DFT results

At the r2SCAN meta-GGA level, Na2Cu2SeTe (P4mm) shows a cell volume per atom of 21 A^3/atom.

According to DFT (PBE), cubic strontium titanate (under uniaxial strain of +2% in the [001] direction) (remark: without LO-TO splitting) has a highest phonon wavenumber at q = 0 (without LO–TO splitting) of 510 1/cm. In the lab, unstrained SrTiO3 (cubic perovskite, Pm-3m) shows a highest zone-centre phonon of 546.1 cm⁻¹ (single crystal, 300 K, FTIR reflectivity).

At the B3LYP level, Li2BiNbO6 (Amm2) (under uniaxial strain of -3% in the [010] direction) shows a calculated electronic band gap of 2.0 eV.

At the DFT (PBE) level, CoCu2 (I4/mmm) shows a cell volume per atom of 12 A^3/atom.

At the DFT (PBEsol) level, YGaN2 (Cm) shows an average distance from the Y site to its 4 nearest neighbors of 2.231 Å.

At the PBE0@PBE level, Ga5AlP3As3 (Pm) (biaxially strained by +2.4% in the (010) plane) shows a calculated direct gap E_g,dir of 1.944 eV.

At the SevenNet-0 (machine-learned potential) level, FeCo2 (C2/m) shows a cell volume per atom of 11 A^3/atom.

According to PBE+D3(BJ), Ga2SeS (P63mc) (under uniaxial strain of +2% in the [1-100] direction) (remark: doubtful) has a static dielectric constant κ of 10.

At the DFT (PBEsol) level, a two-dimensional (2D) nanosheet of zirconium ditelluride (-0.75% equibiaxial in-plane strain) shows a mean nearest-neighbour distance of 2.877 Å, a distance between the outermost atomic planes of 3.658 Å, a shortest Zr–X distance (X in the first shell) of 2.877 Å and a d_max from Zr to its first coordination shell of 2.877 Å.

According to DFT (PBE), Ni2RuGe (Fm-3m) has a crystallographic density D_x of 9.642 g/cm³, a mean nearest-neighbour distance of 2.534 Å, a lattice constant a of 5.853 Å and an average distance from the Ru site to its 8 nearest neighbors of 2.534 Å.

At the PBE+D3(BJ) level, Sn2Ge2S7Se (P3m1) (at a pressure of 2 GPa) shows a ΔV/V_0 of -5.287 %.

At the BKS (force field) level, α-quartz silica (biaxially strained by +2% in the (0001) plane) shows a lowest zone-center optical phonon frequency (negative if imaginary) of 158.6 1/cm.

At the DFT-LDA level, Zn2SeTe (R3m) shows an isotropic shear modulus μ (Hill approximation) of 24.33 GPa, a VRH Young's modulus of 64.43 GPa, a C11 of 99.27 GPa, a C12 of 44.49 GPa and a C13 of 39.45 GPa.

At the r²SCAN+rVV10 level, monoclinic yttrium oxide (C2/m) (remark: doubtful: it includes the strain energy of another functional's geometry) shows an E − E(Ia-3) of 22.91 meV/atom.

According to DFT-LDA, GaAlNAs (P3m1) has a mean density of states in a window of roughly ±0.2 eV centred on E_F of 0.139 states/eV per atom.

According to DFT (PBEsol), Nb2SeC (Imm2) (on the lattice of Nb2SC) has a mean nearest-neighbour distance of 2.312 Å and an average distance from the Se site to its 6 nearest neighbors of 2.497 Å.

At the rigid-ion Morse (force field) level, SrCaO2 (P-6m2) shows a C44 of 43.31 GPa.

At the DFT (PBEsol) level, Ru3Rh (Pmm2) shows a mean density of states in a window of roughly ±0.2 eV centred on E_F of 0.878 states/eV per atom and an average Fermi velocity of 5.143 10⁵ m/s.

According to HSEsol, cubic barium titanate (Pm-3m) has a calculated direct gap E_g,dir of 3.179 eV. Experiment gives it a band gap of 3.41 eV (thermal gap from high-temperature equilibrium conductivity (above 600 C), conductivity minimum vs PO2).

At the PBE+SOC level, In2Al3As5 (R3m) shows a hole effective mass (harmonic mean over directions) of 0.147 m0.

According to PW91, GaScSi2O7 (C2) has a CBM effective mass of 0.68 m0.

According to GW (G0W0 from PBEsol), molybdenum dinitride (P63/mmc) has a calculated direct gap E_g,dir of 1.683 eV.

At the MACE-MPA-0 (machine-learned potential) level, Zn6MoWN8 (Pm) (biaxially strained by +0.5% in the (010) plane) shows a cell volume per atom of 13 A^3/atom.

At the MACE-MPA-0 (machine-learned potential) level, molybdenum monoarsenide (P63/mmc) shows a cell volume per atom of 16 A^3/atom.